Computed values

Task: estimate the evGW0@PBEsol result for Ag2B2Se3Te (space group P1).
Answer: calculated band gap 2.07 eV

Q: What does HSE06+D3 give for a sheet of I2La2Pb (space group R-3m) (2 layers)?
A: The calculated band gap is 0.61 eV.

Q: What does GGA-PBEsol give for the (001) facet of MoNb2Ti4 (space group P-1) (6.0 Å film)?
A: The calculated band gap is 0.00 eV.

Q: What does HISS give for the (11-20) facet of C2Hf3N2Zr (space group R3m) (6.5 Å film)?
A: The calculated band gap is 0.00 eV.

Task: estimate the HSE result for the (110) facet of Au2Ge4Y3 (space group C2/m) (8.0 Å film).
Answer: calculated band gap 0.00 eV

Q: What does HSE give for the (100) facet of CaCoNiSi2 (space group I-4m2) (5.8 Å film)?
A: The calculated band gap is 0.00 eV.

Task: estimate the GGA-PBEsol result for the (001) facet of Al8Ga2V (space group P-1) (20.8 Å film).
Answer: calculated band gap 0.00 eV

Task: estimate the r²SCAN result for the (100) surface of Ag4Cu (space group Cmcm) (7.9 Å film).
Answer: calculated band gap 0.00 eV

Q: What does HSE12 give for I5KNa4 (space group Immm)?
A: The calculated band gap is 4.88 eV.

Q: What does HSEsol+SOC give for the (001) facet of Au2Cu (space group I4/mmm) (22.9 Å film)?
A: The calculated band gap is 0.00 eV.

Task: estimate the HSE result for the (11-20) facet of AgAlAu4Mg2 (space group R-3m) (4.5 Å film).
Answer: calculated band gap 0.00 eV

Task: estimate the HSE result for the (10-10) facet of Al6Cu2Ru (space group P-3m1) (10.5 Å film).
Answer: calculated band gap 0.00 eV

Q: What does r²SCAN give for BaPdSn3 (space group I4mm)?
A: The calculated band gap is 0.00 eV.

Task: estimate the MS0 result for the (11-20) facet of Ag2SeSrTe (space group P3m1) (9.0 Å film).
Answer: calculated band gap 1.26 eV

Q: What does r²SCAN give for the (010) facet of Cd3Hg2STe4 (space group P1) (4.5 Å film)?
A: The calculated band gap is 2.02 eV.

Q: What does HSE give for AuBiSr (space group F-43m)?
A: The calculated band gap is 0.00 eV.

Task: estimate the r²SCAN result for the (11-20) facet of CGe3 (space group R-3m) (5.4 Å film).
Answer: calculated band gap 0.00 eV

Task: estimate the mBEEF result for a sheet of HfBiTe (space group R-3m) (4 layers).
Answer: calculated band gap 0.00 eV

Q: What does SCAN+rVV10 give for As6BIn5 (space group Pm)?
A: The calculated band gap is 0.00 eV.

Q: What does HSE give for the (11-20) surface of Ba2AuN (space group R-3m) (18.0 Å film)?
A: The calculated band gap is 1.12 eV.

Q: What does r²SCAN give for the (100) surface of Y4InSe3 (space group I4/mmm) (5.8 Å film)?
A: The calculated band gap is 0.00 eV.

Q: What does GGA-PBEsol give for the (100) facet of AsCa2MgSb (space group Cmc2_1) (6.6 Å film)?
A: The calculated band gap is 0.32 eV.

Task: estimate the HISS result for the (10-10) facet of N4Sc2Zr3 (space group P-3m1) (11.1 Å film).
Answer: calculated band gap 0.00 eV

Q: What does r2SCAN+SOC give for the (100) facet of AgAu (space group Pmma) (11.9 Å film)?
A: The calculated band gap is 0.00 eV.

Q: What does HSEsol give for the (311) surface of Mn3Pt (space group Pm-3m) (6.5 Å film)?
A: The calculated band gap is 0.00 eV.
In experiments on bulk Mn3Pt (cubic L1_2, Pm-3m), the band gap is 0 eV (metallic, no gap).

Task: estimate the HSEsol result for the (110) surface of Mg5Hf3 (space group P4/mmm) (8.8 Å film).
Answer: calculated band gap 0.00 eV

Task: estimate the HSE result for the (11-20) facet of LaSiZn (space group P-6m2) (10.4 Å film).
Answer: calculated band gap 0.00 eV

Q: What does HSE give for a (110) film of Ru3Sc4Si (about 9 Å thick (on the ordered crystal's own axes), with Ni for the outermost Ru)?
A: The calculated band gap is 0.00 eV.

Task: estimate the r²SCAN result for Ca3Hg2P4 (space group C2/m).
Answer: calculated band gap 0.00 eV

Q: What does HSE give for AlCoRhZn (space group F-43m)?
A: The calculated band gap is 0.00 eV.

Task: estimate the HSE result for the (100) facet of Ge2Pd7Sc (space group I4/mmm) (6.0 Å film).
Answer: calculated band gap 0.00 eV

Task: estimate the PBEsol+D3(BJ) result for Cd4SSe3Te2Zn2 (space group Cm).
Answer: calculated band gap 0.00 eV